DFT results

trigonal Ti3STe5 (#156), +3% biaxial strain in the (0001) plane by rev-vdW-DF2 → volume 26.2 Å³/atom
rhombohedral Al4InN2P3 (#160) by r²SCAN → volume 17.2 Å³/atom
CuAl3As2Se2 (P-4m2) by HSE → volume 22.4 Å³/atom
L10 FePt (#123) by LAK (remark: not the ground state) → volume 14.5 Å³/atom [experiment: volume 13.80 Å³/atom (diffraction)]
tetragonal BiLa2As (#123) by GGA-PBEsol → volume 31.9 Å³/atom
monoclinic NiCoIr2Cr2 (#6) by PET-OMat-S (machine-learned potential) → volume 12.2 Å³/atom
monoclinic TlNaAs (#12) by GGA-PBEsol → volume 25.6 Å³/atom
trigonal Ga6NP5 (#156), +1% biaxial strain in the (0001) plane by r²SCAN → volume 19.0 Å³/atom
orthorhombic MoTiTa2Si4 (#25), -0.5% uniaxial strain along [010] by r2SCAN+SOC → volume 15.3 Å³/atom
tetragonal RuV2 (#139) by GGA-PBEsol → volume 13.0 Å³/atom
CoPd2Zn (P4mm) by mBEEF → volume 13.5 Å³/atom
cubic CuAu (#221), +2.4% biaxial strain in the (001) plane by r²SCAN → volume 14.6 Å³/atom [experiment: unstrained CuAu (P4/mmm): volume 14.39 Å³/atom (diffraction)]
orthorhombic AlRuTi (#38) by r²SCAN → volume 15.3 Å³/atom
triclinic Al2AgCuS2Te2 (#1), P1 order with 67% unlike pairs by HSE → volume 24.2 Å³/atom
MgCd7O8 (Cm) by GGA-PBEsol → volume 15.7 Å³/atom
tetragonal GaCd2LiSe4 (#82) by MACE-MPA-0 (machine-learned potential) → volume 26.9 Å³/atom
tetragonal Ru5Rh3 (#119) by BEEF-vdW → volume 14.0 Å³/atom
tetragonal TaZrK2N6 (#123), P4/mmm order with 33% unlike pairs by r²SCAN → volume 14.9 Å³/atom
Si5GeSn4 (R3m) by r²SCAN → volume 26.0 Å³/atom
Hf2Ti3CN4 (I4mm) by r²SCAN → volume 10.6 Å³/atom
Hg2Tl4SeS (P2/m) by GGA-PBEsol → volume 28.5 Å³/atom
trigonal AlCuBaF6 (#149), at 1.5 GPa by GGA-PBEsol → volume 14.7 Å³/atom
EuGe2-type barium silicide, -0.8% uniaxial strain along [11-20] by GGA-PBEsol → volume 24.6 Å³/atom [experiment: unstrained BaSi2 (P-3m1): volume 25.20 Å³/atom (diffraction)]
orthorhombic Zr4N3O (#65) by SOGGA → volume 11.7 Å³/atom
monoclinic IrLa4O7 (#12) by MACE-MPA-0 (machine-learned potential) → volume 15.7 Å³/atom
Ta2Mn3Al (Cmmm), -1.2% biaxial strain in the (001) plane by GGA-PBEsol → volume 13.2 Å³/atom
monoclinic NiPt2Zr3 (#11) by HSE → volume 18.2 Å³/atom
tetragonal InPt2Cr (#123) by MACE-MPA-0 (machine-learned potential) → volume 16.4 Å³/atom
monoclinic Fe2Zr2Ta3 (#12), -2.4% biaxial strain in the (001) plane by r²SCAN → volume 17.1 Å³/atom
monoclinic Al3Cu4 (#12) by HSE → volume 13.2 Å³/atom
beta-V2O5 (P21/m), +1% uniaxial strain along [010] by r2SCAN+D3(BJ) → volume 11.2 Å³/atom [experiment: unstrained V2O5 (Pmmn): volume 12.80 Å³/atom (292 K, diffraction)]
CuMg5 (P4/mmm) by GGA-PBEsol → volume 20.0 Å³/atom